First-principles data

[GGA-PBE] Ta2Nb2AsP3 (Cm): average volume per atom = 16.3 Å^3/atom
[LDA] monoclinic Al5In3Ga2As10 (Pm, #6): average volume per atom = 23.7 Å^3/atom
[AM05] monoclinic CuNbO3 (C2/m, #12): average volume per atom = 15.2 Å^3/atom
[GGA-PBEsol] tetragonal MgBi2O6 (P42/mnm, #136): average volume per atom = 12.8 Å^3/atom
[GGA-PBE] rhombohedral Al2NP (R-3m, #166): average volume per atom = 12.1 Å^3/atom
[LAK] Ag3Ir (Pm-3m): average volume per atom = 17.9 Å^3/atom
[PET-MAD-S 1.6 (machine-learned potential)] orthorhombic Ge2SiC (Pmn21, #31) (remark: doubtful: it relaxed to a cell whose proportions differ from the given one's by over 8%): average volume per atom = 15.3 Å^3/atom
[PET-OMAD-S (machine-learned potential)] rhombohedral CsSbF6 (R-3, #148): average volume per atom = 18.9 Å^3/atom; vs measured: volume = 18.62 Å³/atom (diffraction)
[AM05] cubic Ca3MgF8 (Pm-3m, #221): average volume per atom = 12.6 Å^3/atom
[GGA-PBE] GaAlN2 (Pmc21): average volume per atom = 11.2 Å^3/atom
[PW91] tetragonal LaCuSbO (P4/nmm, #129) (remark: doubtful: it relaxed to a cell whose proportions differ from the given one's by over 8%): average volume per atom = 20.8 Å^3/atom
[PET-OMAD-S+D3(BJ) (machine-learned potential)] tetragonal Sc2TaVO8 (I-4, #82): average volume per atom = 10.3 Å^3/atom
[GGA-PBEsol] trigonal CoCu3Sn4 (P-3m1, #164): average volume per atom = 17.7 Å^3/atom
[PET-OMat-S (machine-learned potential)] orthorhombic BaZn2As2 (Pnma, #62): average volume per atom = 24.0 Å^3/atom; vs measured: volume = 23.19 Å³/atom (diffraction)
[PET-MAD-S 1.6 (machine-learned potential)] GeSnSTe (R3m): average volume per atom = 27.4 Å^3/atom
[r²SCAN] monoclinic MoWO4 (Pc, #7): average volume per atom = 11.0 Å^3/atom